PET-MAD-S 1.6 (machine-learned potential) gives Mg2SeTe (I-42d) (at 1.5 GPa) an atomic volume of 28.8 Å3/atom.
DFT (LDA) predicts that PbO (Pnma, No. 62) has an atomic volume of 17.8 Å3/atom. Experiment gives PbO (P4/nmm) a volume of 19.83 Å³/atom (295 K, diffraction).
DFT-PBEsol gives BaZn3O4 (Cmmm) a min. optical phonon freq. at Γ (imag. as negative) of -85.06 cm⁻¹.
DFT-PBEsol predicts that Al₂In₂AsSb₃ (Pmm2, No. 25) (remark: without LO-TO splitting) has a top zone-centre optical mode of 323 cm⁻¹.
HSE06+BSE gives KCuCl2 (R-3m) (+2% biaxial strain in the (0001) plane) a binding energy of the first direct exciton of 2.675 eV and a lowest dipole-allowed exciton energy of 3.724 eV.
PET-OMat-S (machine-learned potential) predicts that Cu₄Si (I4̄2m, No. 121) has a min. optical phonon freq. at Γ (imag. as negative) of 58.15 cm⁻¹.
SevenNet-l3i5 (machine-learned potential) gives SnMg₂GeSe₆ (R3, No. 146) a G_VRH of 14.62 GPa, a Young's modulus E in the Hill approximation of 40.19 GPa, an elastic constant C11 of 83.53 GPa, an elastic constant C12 of 50.09 GPa, an elastic constant C13 of 35.94 GPa and an elastic constant C33 of 72.41 GPa.
AM05 predicts that Ga2Te5 (I4/m) (+1.2% uniaxial strain along [001]) has a ΔE vs. the undeformed cell of 0.738 meV per atom and a uniaxial stress (tension positive) of 0.661 GPa.
SevenNet-0 (machine-learned potential) predicts that TiPbSc₂O₆ (R3, No. 146) has an atomic volume of 12.8 Å3/atom.
DSH+SOC gives AuSbO₄ (C2/c, No. 15) a calculated minimum vertical band gap of 5.084 eV.
PET-OMAD-S (machine-learned potential) predicts that B19 PtV (uniaxial strain ε = +1.5% along [001]) (remark: without LO-TO splitting) has a top zone-centre optical mode of 255 cm⁻¹.
r2SCAN+rVV10 gives 21R-SiC (R3m) a calculated band gap of 2.18 eV. In experiments on it, the band gap is 2.86 eV (21R, 4.2 K, indirect, exciton gap (exciton binding energy not added)).
vdW-DF-C09 gives SnHgCuNaSe₄ (I4̄, No. 82) (+2.4% isotropic strain within the (110) plane) an atomic volume of 28.1 Å3/atom.
GAM predicts that IrTi₂ (I4/mcm, No. 140) has a formation enthalpy of -0.27 eV per atom.
vdW-DF-cx gives Ba2TiCuN (P4/mmm) a DOS near E_F (about ±0.2 eV) of 0.834 states/eV per atom.
DFT-r2SCAN predicts that wurtzite CdS (P63mc) (+1% uniaxial strain along [11-20]) has a min. optical phonon freq. at Γ (imag. as negative) of 41.96 cm⁻¹, a lattice thermal conductivity (κ_xx + κ_yy + κ_zz)/3 at 300 K of 14.55 W/(m·K), a lattice contribution to the thermal conductivity normal to the c axis at 300 K of 14.42 W/(m·K), a lattice thermal conductivity κ_L along c at 300 K of 14.80 W/(m·K) and a direction-averaged lattice contribution to the thermal conductivity at 300 K with every element isotopically pure of 15.30 W/(m·K). When unstrained CdS (P63mc) is measured, the thermal conductivity is 15.91 W/(m K) (298 K). When unstrained CdS (greenockite, P63mc) is measured, the thermal conductivity is 14 W/(m K) (in the basal plane). When unstrained CdS (wurtzite, P63mc) is measured, the thermal conductivity is 0.2 W/(cm K) (along c).
DFT-r2SCAN gives InGa2AlAs2P2 (P2) a mean bond length at the P site for 4-fold coordination of 2.431 angstrom and a mean bond length at the As site for 4-fold coordination of 2.486 angstrom.
r2SCAN+D3(BJ) predicts that InScTe₃ (Cmc2₁, No. 36) has a min. optical phonon freq. at Γ (imag. as negative) of 32.59 cm⁻¹.
DFT-HSE06 gives IrPbNaH₆ (P3m1, No. 156) a calculated minimum vertical band gap of 3.324 eV.
DFT-r2SCAN gives AuPdSb (P213) (remark: without LO-TO splitting) a top zone-centre optical mode of 191 cm⁻¹.
DFT-r2SCAN gives Al₄Zn₃La₂Ag (P4̄m2, No. 115) a formation enthalpy of -0.46 eV per atom.
PET-OMat-S+D3(BJ) (machine-learned potential) gives CaSn2Se3 (Immm) (+2.25% shear strain between [001] and [010]) (remark: without LO-TO splitting) a top zone-centre optical mode of 192 cm⁻¹.
DFT-r2SCAN predicts that Ga₃Zn₂Ca (P6/mmm, No. 191) has a ρ × λ parallel to the c axis of 9.849 10⁻¹⁶ Ω m².
HISS gives GaIn₄PAs₄ (Imm2, No. 44) (uniaxial strain ε = -2.4% along [010]) an atomic volume of 25.9 Å3/atom.
DFT-PBEsol gives Ni₅Pd (Cmmm, No. 65) a DOS near E_F (about ±0.2 eV) of 1.628 states/eV per atom, a spin polarization ratio near the Fermi energy of -80.73 %, a G_VRH of 98.69 GPa, a Young's modulus E in the Hill approximation of 257.9 GPa, a largest local magnetic moment (spin contribution) of 0.710 Bohr magnetons and a Hill-averaged Poisson ratio of 0.307.
BLYP+SOC predicts that AlCo3Pt2 (P2/m) (on the lattice of FeCo3Pt2) has a DOS near E_F (about ±0.2 eV) of 1.241 states/eV per atom, a largest local magnetic moment (spin contribution) of 1.155 Bohr magnetons and a max. abs. orbital moment on a single atom of 0.050 Bohr magnetons.
LDA (VWN) gives RhPtMo₂ (I4/mmm, No. 139) a DOS near E_F (about ±0.2 eV) of 0.746 states/eV per atom and a mean Fermi velocity ⟨v_F⟩ of 4.921 10⁵ m/s.
DFT-PBEsol gives ordered Cs₀.₇₅Rb₀.₂₅O (C2, No. 5) a formation enthalpy of -1.08 eV per atom.
DFT-r2SCAN predicts that Al₄CuIr₂ (R3̄m, No. 166) (shear strain of +1.5% between the [11̄00] and [112̄0] directions) has a mean NN distance of 2.499 angstrom, a minimum distance from Ir to its nearest neighbors of 2.470 angstrom and a longest Ir bond length in the first coordination shell of 2.901 angstrom.
DFT-PBEsol predicts that AuAlBa₂ (P3m1, No. 156) has a Debye temperature from elastic constants of 74.91 K.
DFT-HSE06 gives Li₁₀N₃Br (P6̄m2, No. 187) (-1% isotropic strain within the (0001) plane) a calculated minimum vertical band gap of 2.828 eV, a ΔE vs. the undeformed cell of 1.376 meV per atom and a half-trace of the in-plane stress tensor (compression negative) of -1.347 GPa.
DFT-PBEsol predicts that Zr2N (Pnnm) has a formation enthalpy of -1.38 eV per atom.